Within PET-OMAD-S (machine-learned potential), trigonal Al2LaScSi2 (space group P-3m1) is found to have an elastic stiffness constant C44 of 58.03 GPa, a Poisson's ratio νH in the Hill approximation of 0.276, a vL (polycrystal) of 5.767 km/s, a polycrystalline transverse sound velocity of 3.207 km/s and a θD^el of 393.1 K.
Within GFN1-xTB (tight binding), trigonal Ge3C (space group P3m1) is found to have an elastic stiffness constant C44 of 34.32 GPa, a Poisson's ratio νH in the Hill approximation of 0.350, a HV (empirical estimate) of 4.777 GPa, a vL (polycrystal) of 5.160 km/s, a polycrystalline transverse sound velocity of 2.480 km/s and a θD^el of 313.6 K.
trigonal SnSr2Se3 (space group P-3m1) was studied in MACE-MPA-0 (machine-learned potential), where its elastic stiffness constant C44 equals 33.92 GPa, its Poisson's ratio νH in the Hill approximation equals 0.248, its vL (polycrystal) equals 3.991 km/s, its polycrystalline transverse sound velocity equals 2.310 km/s and its θD^el equals 244.2 K.
Within DFT-PBEsol, hexagonal In2BaP2 (space group P63/mmc) is found to have an elastic stiffness constant C44 of 32.36 GPa, a Poisson's ratio νH in the Hill approximation of 0.243, a vL (polycrystal) of 4.314 km/s, a polycrystalline transverse sound velocity of 2.515 km/s and a θD^el of 276.1 K.
Cd3Zn2Se2Te3 (space group R3m) was studied in Stillinger-Weber (force field), where its elastic stiffness constant C44 equals 21.84 GPa, its Poisson's ratio νH in the Hill approximation equals 0.302, its vL (polycrystal) equals 3.755 km/s, its polycrystalline transverse sound velocity equals 2.001 km/s and its θD^el equals 216.4 K.
Within SevenNet-0 (machine-learned potential), trigonal Zn2KRbP2 (space group P-3m1) is found to have an elastic stiffness constant C44 of 10.98 GPa, a Poisson's ratio νH in the Hill approximation of 0.283, a vL (polycrystal) of 4.011 km/s, a polycrystalline transverse sound velocity of 2.205 km/s and a θD^el of 247.4 K.
hexagonal Zr4AsO2S (space group P-6m2) was studied in MACE-MPA-0 (machine-learned potential), where its elastic stiffness constant C44 equals 87.93 GPa, its Poisson's ratio νH in the Hill approximation equals 0.342, its vL (polycrystal) equals 6.086 km/s, its polycrystalline transverse sound velocity equals 2.985 km/s and its θD^el equals 394.9 K.
Within PET-OMAD-S (machine-learned potential), rhombohedral AuBa2O2F (space group R-3m) is found to have an elastic stiffness constant C44 of 9.38 GPa, a Poisson's ratio νH in the Hill approximation of 0.402, a vL (polycrystal) of 2.980 km/s, a polycrystalline transverse sound velocity of 1.207 km/s and a θD^el of 145.1 K.
Within PET-OMat-S (machine-learned potential), tetragonal ZnIr3 (space group I4/mmm) is found to have an elastic stiffness constant C44 of 156.7 GPa, a Poisson's ratio νH in the Hill approximation of 0.302, a vL (polycrystal) of 4.789 km/s, a polycrystalline transverse sound velocity of 2.552 km/s and a θD^el of 349.4 K.
Within MACE-MPA-0 (machine-learned potential), SrCuSn3 (space group I4mm) is found to have an elastic stiffness constant C44 of 11.28 GPa, a Poisson's ratio νH in the Hill approximation of 0.394, a vL (polycrystal) of 3.164 km/s, a polycrystalline transverse sound velocity of 1.323 km/s and a θD^el of 149.2 K.
tetragonal Be2PAt (space group I-42d) was studied in PET-MAD-S 1.6+D3(BJ) (machine-learned potential), where its elastic stiffness constant C44 equals 46.86 GPa, its Poisson's ratio νH in the Hill approximation equals 0.241, its vL (polycrystal) equals 4.377 km/s, its polycrystalline transverse sound velocity equals 2.558 km/s and its θD^el equals 310.0 K.
Within PET-OMAD-S (machine-learned potential), tetragonal barium molybdate is found to have an elastic stiffness constant C44 of 26.46 GPa, a largest normal-mode wavenumber at the simulation cell's Brillouin-zone center of 877.0 cm^-1, a Poisson's ratio νH in the Hill approximation of 0.323, a vL (polycrystal) of 4.289 km/s, a polycrystalline transverse sound velocity of 2.195 km/s and a θD^el of 287.9 K. In the lab, BaMoO4 (I41/a) shows a Debye temperature of 295 K (calorimetric, relaxation calorimetry at very low temperatures).
tetragonal V2LuErO8 (space group I-4) was studied in PET-OMat-S (machine-learned potential), where its elastic stiffness constant C44 equals 55.98 GPa, its Poisson's ratio νH in the Hill approximation equals 0.322, its vL (polycrystal) equals 5.827 km/s, its polycrystalline transverse sound velocity equals 2.986 km/s and its θD^el equals 438.2 K.
tetragonal SnInPt2 (space group P4/mmm) was studied in PET-OMAD-S (machine-learned potential), where its elastic stiffness constant C44 equals 15.76 GPa, its Poisson's ratio νH in the Hill approximation equals 0.454, its vL (polycrystal) equals 3.305 km/s, its polycrystalline transverse sound velocity equals 0.960 km/s and its θD^el equals 124.5 K.
PtSO4 (space group I-4) was studied in MACE-MPA-0 (machine-learned potential), where its elastic stiffness constant C44 equals 12.56 GPa, its Poisson's ratio νH in the Hill approximation equals 0.243, its vL (polycrystal) equals 3.852 km/s, its polycrystalline transverse sound velocity equals 2.245 km/s and its θD^el equals 311.2 K.
Within PET-OMat-S (machine-learned potential), hexagonal Pt2Sc3Mg3 (space group P-62m) is found to have an elastic stiffness constant C44 of 37.00 GPa, a Poisson's ratio νH in the Hill approximation of 0.327, a vL (polycrystal) of 4.413 km/s, a polycrystalline transverse sound velocity of 2.238 km/s and a θD^el of 272.3 K.
Within rVV10, trigonal GeSSe (space group P-3m1) is found to have an elastic stiffness constant C44 of 8.26 GPa and a Poisson's ratio νH in the Hill approximation of 0.310.
Within MACE-MPA-0 (machine-learned potential), tetragonal NiIrCaP2 (space group I-4m2) is found to have an elastic stiffness constant C44 of 46.39 GPa, a Poisson's ratio νH in the Hill approximation of 0.289, a vL (polycrystal) of 4.400 km/s, a polycrystalline transverse sound velocity of 2.395 km/s and a θD^el of 320.5 K.
Within PET-OMat-S (machine-learned potential), NiAuBi2 (space group P-3m1) is found to have an elastic stiffness constant C44 of 29.58 GPa, a Poisson's ratio νH in the Hill approximation of 0.350, a vL (polycrystal) of 3.025 km/s, a polycrystalline transverse sound velocity of 1.452 km/s and a θD^el of 170.7 K.
Within DFT-PBEsol, cubic InPdScMg (space group F-43m) is found to have an elastic stiffness constant C44 of 53.98 GPa, an intraband plasma frequency ωp (isotropic average) of 5.284 eV, a direction-averaged ρλ of 11.20 10⁻¹⁶ Ω m² and a Poisson's ratio νH in the Hill approximation of 0.352.
Within DFT-HSE06, trigonal AlGaNP (space group P3m1) is found to have an elastic stiffness constant C44 of 58.94 GPa, a Poisson's ratio νH in the Hill approximation of 0.265, a HV (empirical estimate) of 10.19 GPa, a vL (polycrystal) of 7.381 km/s, a polycrystalline transverse sound velocity of 4.176 km/s and a θD^el of 558.2 K.
trigonal HgCd2Se2Te (space group P3m1) was studied in PET-MAD-S 1.6 (machine-learned potential), where its elastic stiffness constant C44 equals 12.46 GPa, its Poisson's ratio νH in the Hill approximation equals 0.352, its vL (polycrystal) equals 3.145 km/s, its polycrystalline transverse sound velocity equals 1.503 km/s and its θD^el equals 160.1 K.
Within MACE-MPA-0 (machine-learned potential), TiSiO4 (space group I-4m2) is found to have an elastic stiffness constant C44 of 101.4 GPa, a Poisson's ratio νH in the Hill approximation of 0.314, a vL (polycrystal) of 9.302 km/s, a polycrystalline transverse sound velocity of 4.842 km/s and a θD^el of 740.6 K.
Within PET-OMAD-S (machine-learned potential), Ca2ZnGa3Al4 (space group P-4m2) is found to have an elastic stiffness constant C44 of 17.01 GPa, a Poisson's ratio νH in the Hill approximation of 0.336, a vL (polycrystal) of 4.695 km/s, a polycrystalline transverse sound velocity of 2.335 km/s and a θD^el of 290.1 K.
rhombohedral cadmium metastannate was studied in DFT-PBEsol, where its elastic stiffness constant C44 equals 31.43 GPa, its Poisson's ratio νH in the Hill approximation equals 0.358, its vL (polycrystal) equals 5.375 km/s, its polycrystalline transverse sound velocity equals 2.530 km/s and its θD^el equals 359.9 K. Experimentally, CdSnO3 (perovskite structure, Pnma) has a longitudinal speed of sound of 6.33 km/s (polycrystal) and a transverse speed of sound of 3.38 km/s (polycrystal).
cubic InIrHfMg (space group F-43m) was studied in DFT-HSE06, where its elastic stiffness constant C44 equals 66.97 GPa and its Poisson's ratio νH in the Hill approximation equals 0.378.
Within MACE-MPA-0 (machine-learned potential), tetragonal AlCu6Zr (space group P4/mmm) is found to have an elastic stiffness constant C44 of 70.87 GPa, a Poisson's ratio νH in the Hill approximation of 0.384, a vL (polycrystal) of 4.803 km/s, a polycrystalline transverse sound velocity of 2.088 km/s and a θD^el of 293.0 K.
Within DFT-PBEsol, tetragonal BaLi2SbP (space group I4mm) (remark: doubtful: the cell is unstable against strain in DFT) is found to have an elastic stiffness constant C44 of 36.92 GPa, a Poisson's ratio νH in the Hill approximation of 0.174, a vL (polycrystal) of 4.311 km/s, a polycrystalline transverse sound velocity of 2.708 km/s and a θD^el of 313.5 K.
Within DFT-PBEsol, cubic Rb4ClBr3 (space group Pm-3m) is found to have an elastic stiffness constant C44 of 4.23 GPa, a Poisson's ratio νH in the Hill approximation of 0.285, a vL (polycrystal) of 2.704 km/s, a polycrystalline transverse sound velocity of 1.483 km/s and a θD^el of 145.2 K.
tetragonal NiTa (space group P4/nmm) was studied in PET-OMat-S (machine-learned potential), where its elastic stiffness constant C44 equals 96.91 GPa, its Poisson's ratio νH in the Hill approximation equals 0.347, its vL (polycrystal) equals 4.652 km/s, its polycrystalline transverse sound velocity equals 2.252 km/s and its θD^el equals 308.7 K.
Within DFT (LDA), rhombohedral PbCdTe2 (space group R-3m) is found to have an elastic stiffness constant C44 of 27.82 GPa, a Poisson's ratio νH in the Hill approximation of 0.326, a vL (polycrystal) of 3.188 km/s, a polycrystalline transverse sound velocity of 1.621 km/s and a θD^el of 176.2 K.
Within MACE-MPA-0 (machine-learned potential), YTiIr2Al (space group I-4m2) is found to have an elastic stiffness constant C44 of 32.08 GPa, a Poisson's ratio νH in the Hill approximation of 0.386, a vL (polycrystal) of 4.321 km/s, a polycrystalline transverse sound velocity of 1.865 km/s and a θD^el of 236.6 K.